Benchmark for RbCuZrSe3 (Cmcm)

Band gap. Calculations give 0.27 eV with DFT-PBE, 0.24 eV with vdW-DF3-opt2, 1.68 eV with PBE0, 0.57 eV with LAK, on the r2SCAN+rVV10 structure, 0.49 eV with r2SCAN+D3, 0.09 eV with DFT (LDA), 0.15 eV with DFT-PBEsol, 1.64 eV with PBE0, on the r2SCAN+rVV10 structure, 0.97 eV with mTASK, on the r2SCAN+rVV10 structure, 0.51 eV with DFT (r2SCAN), 0.25 eV with optB86b-vdW, 1.02 eV with hybrid DFT (HSE06), 0.48 eV with r2SCAN+rVV10 and 0.77 eV with PBEsol with its own U and V, on the r2SCAN+rVV10 structure. Measurements give 0.95 eV (diffuse reflectance).